First-principles data

Formula  Space group  Case  Functional  Remark  Net magnetic moment [μB per atom]  experiment
tetragonal InNiPd₂  P4/mmm, no. 123  fixed Pd₂AuIn cell  r²SCAN+rVV10  -  0.20  -
tetragonal Pt₂NdSi₂  I4/mmm, no. 139  -  LDA  -  0.68  -
rhombohedral BaIrF₆ (barium hexafluoroiridate(IV))  R3̄m, no. 166  -1.5% uniaxial deformation along [112̄0]  PBEsol  -  0.12  -
CrPb  P213  -  PBEsol  not the ground state  1.70  -
rhombohedral In₂AgNi₂Co₃  R3m, no. 160  -  HSE06  -  0.93  -
orthorhombic VBr₂Cl  Ama2, no. 40  -  r²SCAN  -  0.50  -
trigonal VPtHfS₆  P312, no. 149  -  rev-vdW-DF2  -  0.11  -
orthorhombic VTiO₄  Pmc2₁, no. 26  (001) plane strained biaxially by +0.75%  BLYP  -  0.17  -
cubic CoW  Pm3̄m, no. 221  -  WC  not the ground state  0.86  -
cubic Mn₂O₃ (manganic oxide)  Ia3̄, no. 206  -  MN15-L  -  1.60  -
inverse Heusler CoFe₂Si  F4̄3m, no. 216  (001) plane strained biaxially by +3%  LDA  -  1.19  unstrained CoFe2Si (inverse Heusler Xa (Hg2CuTi type), F-43m): saturation moment per atom 1.248 μB
hexagonal FeScLa₂O₆  P6̄m2, no. 187  -  MS2  -  0.50  -
NaSr2Fe2N3  Cc  on the lattice of NaBa2Fe2N3  r²SCAN  -  0.00  -
hexagonal Mn₃GeSn₂  P6/mmm, no. 191  spin-polarized, FM  r²SCAN  -  1.28  -
BaFe2Si  P63/mmc  -  r²SCAN  -  1.06  -
tetragonal CuRh₅Fe₂  I4/mmm, no. 139  -  LDA  -  0.00  -